Computed values

crystal	symmetry	system	functional	remark	result	measured
willemite-II Si3N4	-	at p = 12 GPa	DFT-LDA	-	average high-frequency dielectric constant 4.637	Si3N4 (phase not stated) at ambient pressure: electronic permittivity = 4
ordered HgS0.6Se0.4	R3m	-	r2SCAN meta-GGA	-	V/N 28 A^3/atom	-
MoSSe	P3m1	(0001) in-plane biaxial strain of -0.5%	HSE06@PBE	-	calculated smallest direct gap 1.261 eV	-
AlBP2	Pmm2	-	r2SCAN+D3(BJ)	-	calculated density 2.083 g cm⁻³; mean distance to the closest neighbouring atom 1.972 Å; lattice parameter a 3.470 Å; b 7.276 Å; c-axis lattice parameter 12.60 Å; mean first-shell distance at the P site 1.966 Å	-
ordered Mg0.75Zn0.25O	C2/m	-	vdW-DF-C09	-	harmonic average of the effective mass of holes over crystal directions 1.216 m_0	-
ordered Sc0.5Al0.5YN2	P-42m	-	DFT (PBEsol)	-	lowest zone-centre optic mode frequency (negative when imaginary) 131.2 cm-1	-
KBaTi2O6	P4/mmm	(001) in-plane biaxial strain of +0.8%	DFT-LDA	-	relative change in the (001) interplanar spacing -0.544 %	-
beta-NiZn	Pm-3m	-	RPBE	-	electronic density of states near the Fermi level (within about 0.2 eV) 0.611 states/eV per atom; average vF 4.626 10⁵ m/s	-
In6GaP5As2	I4mm	(001) in-plane biaxial strain of +2.4%	r2SCAN meta-GGA	-	strain energy 8.000 meV/atom; mean biaxial stress (tension positive) 2.732 GPa	-
SrBiO2Cl	Cmcm	-	HSE06 hybrid DFT	-	calculated smallest direct gap 4.671 eV	band gap = 3.5 eV (powder)
ordered In0.5Ga0.5Sb	P3m1	-	DFT (PBE)	-	compression modulus 40 GPa	-
Al2O3	Pnnm	at 8 GPa	DFT (PBE)	-	average electron effective mass 0.40 m_0	-
CoNi2Si6	Immm	+2% axial strain along [010] at fixed cross-section	PET-MAD-S 1.6 (machine-learned potential)	-	strain energy 3.489 meV/atom; uniaxial tensile stress (negative in compression) 4.181 GPa	-
cubic GeTe	Fm-3m	-	DFT (PBEsol)	-	Hill-averaged Poisson ratio 0.180; polycrystalline longitudinal elastic wave velocity vl 4.266 km s⁻¹; S-wave velocity of the polycrystalline material 2.666 km s⁻¹; elastic Debye temperature θD 296.2 K	GeTe (R3m): Poisson's ratio = 0.27 (resonant ultrasound spectroscopy at room temperature), longitudinal speed of sound = 2.98 km/s (polycrystal, 300 K, resonant ultrasound), transverse speed of sound = 1.74 km/s (polycrystal, 300 K, resonant ultrasound); GeTe (rhombohedral, R3m): Debye temperature = 215.3 K (ceramic, 300 K, from elastic constants, derived from ultrasonic sound velocities)
ordered MgSn0.5Ge0.5O3	R3	-	MACE-MPA-0 (machine-learned potential)	-	polycrystalline shear modulus in the Voigt-Reuss-Hill approximation 96.74 GPa; E_VRH 244.8 GPa; elastic stiffness c11 313.7 GPa; elastic stiffness c12 116.5 GPa; elastic stiffness c13 104.8 GPa; elastic stiffness c33 286.5 GPa	-
ordered InSe0.25S0.75	P3m1	-	PBE+D3(BJ)	doubtful	average high-frequency dielectric constant 7.421; orientationally averaged refractive index in the long-wavelength limit 2.724	-